Simulation summary

Formula, Symmetry, Method, Volume [Å³ per atom], measured
Sc10Ge3Te3, "P-62m, hexagonal", r2SCAN+rVV10, 21, -
CuIn2AsS2, "I-4m2, tetragonal", DFT-r2SCAN, 24, -
divanadium pentoxide, "Pmmn, orthorhombic", DFT-HSE06, 14, volume 12.65 Å³/atom (diffraction)
beta-gadolinium dihydride, -, DFT-r2SCAN, 12, volume 12.43 Å³/atom (diffraction)
Ba2CuO2I, "P21/m, monoclinic", DFT-r2SCAN, 29, volume 28.10 Å³/atom (diffraction)
Cd16Zn7BeSe16S8, "Pm, monoclinic", HSEsol, 24, -
Sr5SnNb36O96, "Pm, monoclinic", DFT-r2SCAN, 13, -
MgGa2Al, "Pnma, orthorhombic", DFT-PBEsol, 18, -
SrZnCo(PO4)2, "P-1, triclinic", r2SCAN+U, 12, -
ordered BeSn0.5Ge0.5P2, "I-4, tetragonal", DFT-r2SCAN, 19, -
K8Ag8YBi7Cl40, "P-1, triclinic", HSEsol, 31, -
diyttrium tritelluride, "Fddd, orthorhombic", r2SCAN+rVV10, 35, -
PbPtBr6, "C2/c, monoclinic", r2SCAN+rVV10, 30, -
lanthanum orthoborate, "Pnma, orthorhombic", DFT-r2SCAN, 12, volume 12.52 Å³/atom (diffraction)
CaFeP2O7, "P-1, triclinic", r2SCAN+U, 12, -
CaMg4Hg3Si8P16, "I-4, tetragonal", r2SCANh, 21, -